Computed values

PtNi2 in P-3m1 / MACE-MPA-0 (machine-learned potential) / cell volume per atom 12.9 A^3/atom
anti-Ruddlesden-Popper Ca<sub>4</sub>Sb<sub>2</sub>O in I4/mmm, +1.6% (001) biaxial strain / PBEsol / cell volume per atom 25.5 A^3/atom [experiment: unstrained Ca4Sb2O (I4/mmm): volume 25.53 Å³/atom (diffraction)]